sX-LDA run on orthorhombic BaSi2, under an applied pressure of 2 GPa finished: computed minimum direct energy gap = 1.040 eV [measured: BaSi2 (Pnma): smallest direct gap = 1.39 eV (film, 500 nm, 295 K, direct absorption edge from photocurrent spectrum)]
PBEsol+DMFT run on Cr4FeCoAl6 (space group Amm2), fixed FeRu4CoAl6 cell finished: max. long-lived d moment (PM state) = 2.775 Bohr magnetons, largest equal-time local magnetic moment of any d shell = 3.149 Bohr magnetons
HSE06 run on bromide of Millon's base (Hg2NBr) finished: computed minimum direct energy gap = 2.360 eV, harmonic mean of the directional hole effective masses = 0.776 m0
HSE06 run on La3Mg4Lu (space group P4/mmm), +0.75% equibiaxial strain in (001) finished: computed band gap E_g = 0.00 eV
GFN1-xTB (tight binding) run on PbGe9 (space group I-4m2), +1% biaxial strain in the (100) plane, other dimensions held finished: computed band gap E_g = 0.00 eV
PET-OMat-S (machine-learned potential) run on Co3Ni3Pt2 (space group R3m) finished: cell volume per atom = 12.3 Å3/atom
r²SCAN run on In3GaAl2As5P (space group Cm) finished: formation energy = -0.48 eV atom⁻¹
PBEsol run on BaCaSi4 (space group P6/mmm) finished: mean density of states in a window of roughly ±0.4 eV centred on E_F = 0.486 states/eV per atom
r²SCAN run on Zr2V2S7Se (space group Cm) finished: formation energy = -1.33 eV atom⁻¹
PBEsol+DMFT run on CrCoCuSn (space group P4/nmm) finished: max. long-lived d moment (PM state) = 3.564 Bohr magnetons, largest equal-time local magnetic moment of any d shell = 3.792 Bohr magnetons
PET-OMat-S (machine-learned potential) run on BaSr2Cu4 (space group Immm) finished: G_VRH = 15.34 GPa, isotropic Young's modulus in the Voigt–Reuss–Hill (VRH) scheme = 39.38 GPa, ν (Hill average) = 0.284, longitudinal sound velocity v_l (polycrystalline) = 3.186 km s⁻¹, transverse sound velocity v_t of the polycrystalline aggregate = 1.750 km s⁻¹, θ_D^el = 194.0 K
optB86b-vdW+U+SOC run on matlockite-type GdOCl, [001] axis strained uniaxially by -3% finished: total magnetic moment per atom = 2.32 μB/atom